Simulation summary

Crystal; Symmetry; Case; Method; Remark; Highest Γ-point phonon frequency [1/cm]; experiment
PbLa₂SrO₆; No. 148; with the lattice vectors of SrLa₂SnO₆; r²SCAN; without LO-TO splitting; 612; -
Ba₂TlKBr₆; No. 146; -; HSE; without LO-TO splitting; 128; -
HgCu₂GeSSe₃; No. 8; -; GGA-PBEsol; without LO-TO splitting; 331; -
In₂BaO₄; No. 227; -; GGA-PBEsol; without LO-TO splitting; 579; -
Mg₄KSb₃; No. 166; -; optB88-vdW; without LO-TO splitting; 299; -
NbSbP₂O₁₀; No. 99; +0.8% (001) biaxial strain; GGA-PBEsol; without LO-TO splitting; 1126; -
ZrTiO4; Pc; on the lattice of HfZrO4; PET-OMat-S (machine-learned potential); without LO-TO splitting; 713; unstrained ZrTiO4 (zirconium titanate, Zr/Ti disordered, Pbcn): highest zone-centre phonon 790 cm⁻¹ (powder, Raman spectroscopy)
Hf₂ZrCaO₇; No. 5; -; MACE-MPA-0 (machine-learned potential); without LO-TO splitting; 784; -
Bi2O2S; P-3m1; +2% biaxial strain in the (0001) plane; GGA-PBEsol; without LO-TO splitting; 382; -
MgCdZn2; I4/mmm; -; PET-MAD-S 1.6 (machine-learned potential); without LO-TO splitting; 231; -
InAl3As2Sb2; R3m; +1.5% biaxial strain in the (0001) plane; r²SCAN; without LO-TO splitting; 361; -
KTlS; P21/m; -; LDA; without LO-TO splitting; 215; -
Zn₆MgSe₇; No. 160; -; r²SCAN; without LO-TO splitting; 332; -
Al₂Bi₂BaO₇; No. 155; (0001) in-plane biaxial strain of +1.5%, no out-of-plane cell relaxation; GGA-PBEsol; without LO-TO splitting; 917; -
HfTe; No. 109; -; r²SCAN; without LO-TO splitting; 181; -
wurtzite BeTe; No. 186; -; r²SCAN; without LO-TO splitting; 502; BeTe (F-43m): highest zone-centre phonon 461 cm⁻¹ (film, Raman scattering)
ordered Be₂Zr₀.₅Ti₀.₅; No. 71; -; HSE; without LO-TO splitting; 626; -
Cu₃Ba₂S₅; No. 65; -; r²SCAN; without LO-TO splitting; 351; -
AuPtNb₂; No. 139; -; HSE; without LO-TO splitting; 223; -
In2GaBi3; I-4m2; -; LDA; without LO-TO splitting; 180; -
Rb₃PTe₄; No. 217; -; r²SCAN; without LO-TO splitting; 330; -
TaAlSr₂O₆; No. 12; -; MACE-MPA-0 (machine-learned potential); without LO-TO splitting; 816; -
RuSrO₄F; No. 12; with the lattice vectors of CaRuO₄F; SevenNet-l3i5 (machine-learned potential); without LO-TO splitting; 876; -
ZnBe₂; No. 227; -; HSE; without LO-TO splitting; 751; -
RuHf₂Si₂; No. 71; -; GGA-PBEsol; without LO-TO splitting; 464; -
ordered Ga₀.₂Al₀.₈P₀.₄As₀.₆; No. 119; -; GFN1-xTB (tight binding); without LO-TO splitting; 400; -
Sb4S5; P21; at 1 GPa; MACE-MPA-0+D3(BJ) (machine-learned potential); "doubtful: it relaxed to a cell whose proportions differ from the given one's by over 8%; without LO-TO splitting"; 339; -
Pb₇S₂SeTe₄; No. 160; -; GGA-PBEsol; without LO-TO splitting; 203; -
TaVPt6; Cmmm; +2.4% biaxial strain in the (001) plane, other dimensions held; r²SCAN; without LO-TO splitting; 175; -
GaAu₂BS₄; No. 82; -; r2SCAN+D4; without LO-TO splitting; 595; -
HfPtGa; P63/mmc; -; BEEF-vdW; without LO-TO splitting; 218; -
Ba2WO5; Pnma; +3.6% uniaxial strain along [100]; r²SCAN; without LO-TO splitting; 839; -